Calculated properties

Compound	Space group	System	Theory	Remark	Result	measured
trigonal cesium lithium indium fluoride (Cs2LiInF6)	P-3m1, trigonal	-	r²SCAN+D3(BJ)	-	cell volume per atom 18 Å³/atom	-
monoclinic Ge2BiSbSe5	Cm, monoclinic	+1% uniaxial strain along [100]	SevenNet-0 (machine-learned potential)	without LO-TO splitting	top zone-centre optical mode 177 cm^-1	-
MgCdZn2S4	Cm	+2.4% biaxial strain in the (001) plane, other dimensions held	DFT-r2SCAN	-	ε(0) 9	-
tetragonal Sr2GeO4	I4/mmm, tetragonal	+1.5% biaxial strain in the (001) plane	DFT-r2SCAN	-	E_strain 3.875 meV per atom; mean in-plane normal stress in the tension-positive convention 3.339 GPa	-
K2HfCl2I4	C2/m	-	PET-OMat-S+D3(BJ) (machine-learned potential)	-	enthalpy of formation -1.7 eV per atom	-
anatase-type ZrO2	I4_1/amd, tetragonal	+2.4% biaxial strain in the (110) plane, other dimensions held	mBJ	-	computed E_gap 4.7 eV	ZrO2 (phase not stated): band gap 5.8 eV (gate oxide)
orthorhombic Bi2GeO5	Cmc2_1, orthorhombic	-	DFT-r2SCAN	-	lattice parameter a 15.72 angstrom; b lattice parameter 5.519 angstrom; lattice constant c 5.401 angstrom; D_calc 8.088 g/cc; mean nearest-neighbor separation 1.956 angstrom	a = 15.667, b = 5.493, c = 5.376 Å (diffraction, on the paper's own axes)
rhombohedral Pb6CdSTe6	R3m, rhombohedral	+0.75% biaxial strain in the (0001) plane	DFT-PBEsol	-	lowest zone-centre optic mode frequency (negative when imaginary) 23.37 cm^-1	-
orthorhombic indium sulfide (In2S)	Cmcm, orthorhombic	-4.5% biaxial strain in the (001) plane	DFT-r2SCAN	-	cell volume per atom 23 Å³/atom	-
monoclinic Li2Tl2STe3	C2, monoclinic	+1% biaxial strain in the (001) plane	MACE-MPA-0 (machine-learned potential)	without LO-TO splitting	top zone-centre optical mode 338 cm^-1	-
monoclinic scandium gallium nitride (Sc4GaN5)	C2/m, monoclinic	-	DFT-r2SCAN	-	enthalpy of formation -1.8 eV per atom	-
La2W4SiGe3C2	I4mm	-1.6% uniaxial strain along [110]	PET-MAD-S 1.6 (machine-learned potential)	without LO-TO splitting	top zone-centre optical mode 822 cm^-1	-